formula; symmetry; case; functional; remark; result; experimental value
Ta3V; Fm-3m; -; GGA-PBE; -; density of states within about 0.4 eV of the Fermi energy 1.401 states/eV per atom; -
tin antimonide; I4̄m2; (100) surface, 8.9 Å slab; GGA-PBEsol; -; surface energy per unit area 0.39 J/m2; -
VAlC₂; P6₃mc; (101̄0) surface, 14.3 Å slab; GGA-PBEsol; -; E_vac − E_VBM 5.18 eV; -
In₃AlN₄; Pm3̄m; -; r²SCAN+D3(BJ); -; computed band gap Eg 1.10 eV; -
iron(II) aluminate; Fd3̄m; Au_Fe, site fraction 1/4; vdW-DF-C09; -; "cell spin magnetic moment 4.029 μB; highest spin moment of any atom 3.682 μB"; -
GaSc₂YN₄; R3m; -; GGA-PBEsol; -; mean atomic volume 11.5 Å^3/atom; -
scheelite lanthanum niobate; -; (001) surface, 5.9 Å slab; GGA-PBE; -; EA 2.61 eV; -
NbWO₄; P6̄m2; Al_Nb, site fraction 1/4; LDA; -; density of states within about 0.4 eV of the Fermi energy 0.178 states/eV per atom; -
ilmenite cadmium metastannate; -; (0001) surface, 10.0 Å slab; GGA-PBEsol; -; surface energy per unit area 0.59 J/m2; -
GeSi₂N₄; Cc; V_N[0] (site 3 of 4), 28-site supercell, all Δμ = 0 relative to the elemental phases; GGA-PBE; doubtful; formation energy E_f 4.95 eV; -
CuCo; P6₃/mmc; (101̄0) surface, 8.5 Å slab; GGA-PBEsol; -; magnetization M 0.80 μ_B/atom; -
potassium chloride; -; -; HSE; -; computed band gap Eg 6.42 eV; band gap = 8.4 eV (direct)
Al₂NP; P3m1; (112̄0) surface, 6.9 Å slab; r²SCAN; -; E_vac − E_VBM 5.49 eV; -
NbTaC₂; R3̄m; (101̄0) surface, 3.6 Å slab; PET-MAD-S 1.6 (machine-learned potential); -; surface energy per unit area 3.02 J/m2; -
Al₂In₃P₃As₂; R3m; (112̄0) surface, 8.3 Å slab; GGA-PBE; -; E_vac − E_VBM 5.28 eV; -
VNbN₂; P6̄m2; (112̄0) surface, 7.2 Å slab; GGA-PBE; -; computed band gap Eg 0.00 eV; -
gallium bismuthide; -; (110)-cut slab, with a thickness of about 13 Å; rVV10; -; workfunction 4.29 eV; -
BeLiAs; P4/nmm; (100) surface, 5.6 Å slab; GGA-PBE; -; "mean nearest-neighbour (NN) spacing 2.362 Å; film thickness measured between the outermost atomic centers 4.085 Å; shortest nearest-neighbor distance 2.186 Å"; -
NiCu4; C2/m; (100) surface, 7.1 Å film; LDA; -; surface energy per unit area 2.23 J/m2; -
Ba2TaSnO6; Fm-3m; -; SevenNet-0 (machine-learned potential); -; "Hill shear modulus 55.00 GPa; Hill Young's modulus EH 141.0 GPa; Γ-point frequency of the computational cell's topmost phonon branch 638.4 cm⁻¹; Hill-averaged Poisson ratio 0.282; isotropic aggregate VP 5.004 km s⁻¹; aggregate shear-wave velocity VS 2.759 km s⁻¹"; -
Ge₇Si₃; Cm; B_Si (site 1 of 3), site fraction 1/9; GGA-PBEsol; -; "unit cell dimension a 6.792 Å; lattice constant b 3.922 Å; lattice parameter c 16.22 Å; mean distance between the dopant and its 4 nearest neighbours 2.133 Å; atomic volume change ΔΩ/Ω0 -2.840 %"; -
Al₃MoTi₄; Cm; Nb_Ti (next to 6 Al and 8 Ti), 25% Nb-doped, at a (100) biaxial strain of -3% (ordered structure's axes); RPBE; -; density of states within about 0.4 eV of the Fermi energy 0.852 states/eV per atom; -
AlGa₂As₃; Imm2; (010) surface, 6.0 Å slab; PET-OMAD-S+D3(BJ) (machine-learned potential); -; surface energy per unit area 0.93 J/m2; -
Sn₂Cu₃Mn₃; Amm2; -; GGA-PBE; -; "unit cell dimension a 4.353 Å; lattice constant b 5.583 Å; lattice parameter c 9.717 Å; mass per unit volume 8.338 g/cm^3; mean nearest-neighbour (NN) spacing 2.634 Å; average bond length from Cu to its 12 closest atoms 2.748 Å"; -
CdScInSe4; P222; -; MACE-MPA-0 (machine-learned potential); -; mean atomic volume 30.7 Å^3/atom; -
Mo₂S₃Se; C2/m; 2D sheet, layer count 2; PBE+D3(BJ); -; EA 4.44 eV; -
tetragonal SiS2; I-42d; -; r²SCAN; -; formation energy per atom -0.77 eV per atom; SiS2 (Ibam): formation enthalpy = -250 kJ/mol, or -0.88 eV/atom (298 K, thermochemical tables)
Ga₃Al₅Au₄; P4̄3m; -; GGA-PBE; -; "density of states within about 0.4 eV of the Fermi energy 0.321 states/eV per atom; formation energy referenced to the Fm3̄m phases of AuGa₂ and AuAl₂ 12.22 meV/atom"; -
NbMoSe4; P-3m1; neutral H interstitial, 36-atom cell, from the pure elements; vdW-DF-cx; doubtful: it includes the strain energy of another functional's geometry; formation energy E_f 0.73 eV; -
Au2InGa2; P63/mmc; -; r²SCAN; -; mean atomic volume 20.2 Å^3/atom; -
Ti₈Si₇Ge; P2/m; Ga_Si (site 5 of 5), site fraction 1/14; r²SCAN+D3(BJ); doubtful: it includes the strain energy of another functional's geometry; substitution energy E_sub 0.08 eV; -
MoSTe; Cm; 2D sheet, number of layers: 1; PBE+D3(BJ); -; formation energy per atom -0.53 eV per atom; -